We ran PET-MAD-S 1.6+D3(BJ) (machine-learned potential) on ordered In₀.₅Ga₀.₅Se (R3m, #160) and found that its elastic modulus C44 is 10.45 GPa. We ran DFT (PBEsol) on Cd4Pb2SeS5 (P3m1) and found that its density is 5.441 g/cm³, its mean nearest-neighbour (NN) spacing is 2.602 Å, its a-axis length is 4.188 Å, its lattice parameter c is 22.17 Å and its average Pb-site bond length (4 nearest neighbors) is 2.821 Å. When La2YAl3O9 (P-3m1) is calculated with AM05, the calculated energy band gap is 3.19 eV. We ran DFT (PBEsol) on Sc₂YAlO₆ (R3, #146) (remark: doubtful: it includes the strain energy of another functional's geometry) and found that its E_f is -3.44 eV per atom. When BiSbTe₃ (R3m, #160) is calculated with r²SCAN+D3(BJ), the E_f is -0.20 eV per atom. We ran GW (G0W0 from PBE) on BaSn₃O₄ (Cm, #8) and found that its calculated Eg^dir is 1.203 eV. When Cu₂AgSn (Fm3̄m, #225) is calculated with DFT (PBEsol), the average DOS within approximately ±0.2 eV of the Fermi level is 0.219 states/eV per atom and the Fermi-surface average of vF is 12.10 10⁵ m/s. We ran DFT (PBEsol) on YCrGe₂ (Cmcm, #63) and found that its cell volume per atom is 19.2 Å^3/atom. We ran PET-MAD-S 1.6 (machine-learned potential) on Nb₇Co₆ mu phase (+1.5% biaxial strain in the (0001) plane) and found that its cell volume per atom is 14.5 Å^3/atom. We ran MACE-MPA-0 (machine-learned potential) on cubic perovskite barium ruthenate (Pm3̄m, #221) and found that its cell volume per atom is 13.4 Å^3/atom. When BaRuO3 (R-3m) is measured, the volume is 13.78 Å³/atom (diffraction). When Co₃In₂ (R3̄m, #166) is calculated with PET-OMat-S (machine-learned potential), the G_VRH is 35.69 GPa, the aggregate Young's modulus Y (VRH) is 95.55 GPa, the elastic modulus C11 is 162.1 GPa, the elastic modulus C12 is 99.86 GPa, the elastic modulus C13 is 50.56 GPa and the elastic modulus C33 is 166.2 GPa. We ran r2SCAN meta-GGA on PtNiGe₂ (Pmc2₁, #26) (remark: doubtful: it includes the strain energy of another functional's geometry) and found that its E_f is -0.36 eV per atom. When a sheet of CuAlAsI (+4.8% biaxial strain in its plane) is calculated with DFT (PBE) (remark: doubtful), the vacuum work function is 4.42 eV. When FeBi₂SnO₆ (Cm, #8) is calculated with SevenNet-0 (machine-learned potential) (remark: not the ground state), the cell volume per atom is 14.8 Å^3/atom. When perovskite-type Sc₃InB is calculated with PET-OMat-S (machine-learned potential), the B0 is 76 GPa. When zirconium germanate (Cmmm, #65) is calculated with DFT (PBE), the calculated Eg^dir is 1.298 eV.